marcasite-type nickel diantimonide, neutral point defect Sb_{i}, Ni-rich environment, 24 atoms per supercell / r²SCAN / E_form 3.02 eV
rhombohedral GeBiSbTe4 (space group R3m), sheet, layer count 2 / rev-vdW-DF2 (remark: doubtful) / vacuum work function 5.36 eV
rhombohedral MgHgSeTe (space group R3m) / PW91 (remark: doubtful: it includes the strain energy of another functional's geometry) / formation energy per atom -0.63 eV atom⁻¹
hexagonal AlCo (space group P-6m2) / PBEsol / unit cell dimension a 2.708 angstrom / unit-cell parameter c 3.744 angstrom
tetragonal KInTe2 (space group I4/mcm), point defect Zn_{In}, sublattice concentration 1/8 / LDA (remark: doubtful: it includes the strain energy of another functional's geometry) / substitution energy E_sub 0.89 eV
β-trisilicon tetranitride (space group P63/m), (0001) slab, 5.9 Å thick / PBE+D3(BJ) (remark: doubtful: it includes the strain energy of another functional's geometry) / γ_surf 2.93 J m-2; vs expt.: Si3N4 (phase not stated): mean surface energy = 1.8 J/m² (clean powder)
InAlN2 (space group Pmn21), (010) surface, 11.8 Å film / PBE / vacuum work function 4.99 eV
trigonal GeBi3SbTe7 (space group P3m1), neutral point defect V_{Te} (site 3 of 7), 36 atoms per supercell, pure elements as reference / LDA (remark: doubtful) / E_form 1.71 eV
tetragonal K2AgCl3 (space group I4/mmm) / PBE / unit cell dimension a 4.393 angstrom / unit-cell parameter c 17.88 angstrom / ρ_calc 2.815 g/cc / mean nearest-neighbour distance 2.836 angstrom / mean Ag–neighbor distance (6 nearest neighbors) 2.984 angstrom
α-CV2 / PBEsol / N(E) within ~0.4 eV of EF 0.604 states/eV per atom
BP (space group P63/mmc), sheet, 2 layers / PBE / VBM depth below vacuum 5.48 eV
SiSeS (space group I212121) / PBE / Hill shear modulus 16.57 GPa / Young's modulus E in the Hill approximation 39.72 GPa / mixing enthalpy with respect to I-42d SiS2 and I-42d SiSe2 6.863 meV per atom / ν (Hill average) 0.198 / polycrystalline longitudinal elastic wave velocity vl 3.803 km/s / transverse acoustic velocity vT in polycrystalline form 2.333 km/s
trigonal ScGe2SbSe5 (space group P3m1) / LDA / calculated direct gap Eg,dir 0.629 eV
monoclinic CoCu (space group C2/m), (100) slab, 12.3 Å thick / PBE / vacuum work function 4.83 eV
nickel, (001) slab, 14.1 Å thick / PBE / vacuum work function 4.89 eV; vs expt.: work function = 5.22 eV ((001) face)
α-elemental chromium, point defect Mo_{Cr}, sublattice concentration 1/32 / PBE (remark: doubtful) / substitution energy E_sub 0.41 eV
LiAlBr4 (space group Cmmm), (100) surface, 8.4 Å film / PW91 / EA 4.68 eV
PdSe (space group P63/mmc) / PBEsol / V/N 17.9 A^3/atom; vs expt.: PdSe (P42/mbc): volume = 19.50 Å³/atom (153 K, diffraction)
GeCo (space group Pm-3m) / PBE / calculated band-gap energy 0.00 eV; vs expt.: GeCo (P213): band gap = 0 eV (metallic, no gap)
α-caesium chloride (space group Pm-3m), (110) slab, 5.7 Å thick / r²SCAN / VBM depth below vacuum 5.74 eV; vs expt.: CsCl (Pm-3m): ionisation energy = 7.71 eV (photoelectric threshold)
rhombohedral HfZrC2 (space group R-3m), (11-20) slab, 9.8 Å thick / PBEsol / vacuum work function 3.44 eV
rhombohedral Sn2CGe (space group R3m), (11-20) slab, 3.9 Å thick / LDA / calculated band-gap energy 0.49 eV
Li3InGa, (11-20) film, thickness ≈ 9 Å / r²SCAN / N(E) within ~0.2 eV of EF 0.277 states/eV per atom
orthorhombic Ni4HfZrSi4 (space group Cmmm) / SCAN (remark: doubtful: it includes the strain energy of another functional's geometry) / formation energy per atom -0.82 eV atom⁻¹